When LiNbO3-type magnesium titanate (space group R3c, #161) is calculated with DFT-PBEsol, the elastic Debye temperature θD is 709.2 K. Measurements on MgTiO3 (R-3) find a Debye temperature of 687 K (from elastic constants, from the density and sound velocities measured by Liebermann).
We ran DFT-PBEsol on BiGaO3 (space group R-3, #148) (remark: doubtful: it relaxed to a cell whose proportions differ from the given one's by over 8%) and found that its elastic Debye temperature θD is 256.7 K.
We ran MACE-MPA-0 (machine-learned potential) on MgCuSiO4 (space group Imma, #74) and found that its elastic Debye temperature θD is 600.1 K.
We ran SevenNet-0 (machine-learned potential) on Sc2Cu6Ge (space group C2/m, #12) (remark: doubtful: it relaxed to a cell whose proportions differ from the given one's by over 8%) and found that its elastic Debye temperature θD is 259.2 K.
When Cu2HgGeSe2Te2 (space group Fmm2, #42) is calculated with DFT-PBEsol, the elastic Debye temperature θD is 205.2 K.
When TiCoNi2Al2 (space group Cmmm, #65) is calculated with DFT-PBEsol, the elastic Debye temperature θD is 496.0 K.
When Ni2Al (space group Pnma, #62) is calculated with DFT-r2SCAN, the elastic Debye temperature θD is 481.9 K.
When Sc6IrO12 (space group R-3) is calculated with DFT-r2SCAN, the elastic Debye temperature θD is 578.1 K.
When Hf2RuSi2 (space group C2/m) is calculated with DFT-PBEsol, the elastic Debye temperature θD is 400.6 K.
When RhPt8Pd2 (space group C2/m, #12) is calculated with DFT-PBEsol, the elastic Debye temperature θD is 275.0 K.
When Ga3NPAs (space group Imm2) is calculated with PET-OMAD-S+D3(BJ) (machine-learned potential), the elastic Debye temperature θD is 390.3 K.
We ran PET-OMAD-S (machine-learned potential) on Sn3Si2 (space group Imm2, #44) and found that its elastic Debye temperature θD is 244.5 K.
When KCdFBr2 (space group P21/m, #11) is calculated with SevenNet-0+D3(BJ) (machine-learned potential), the elastic Debye temperature θD is 111.4 K.
We ran EAM (force field) on FeCo2Pd2Pt (space group Cm, #8) and found that its elastic Debye temperature θD is 315.6 K.
We ran PET-MAD-S 1.6 (machine-learned potential) on In6BiSb2Se3 (space group C2/m, #12) and found that its elastic Debye temperature θD is 224.8 K.
We ran SevenNet-l3i5 (machine-learned potential) on RuCo4NiCu2 (space group Immm, #71) and found that its elastic Debye temperature θD is 420.8 K.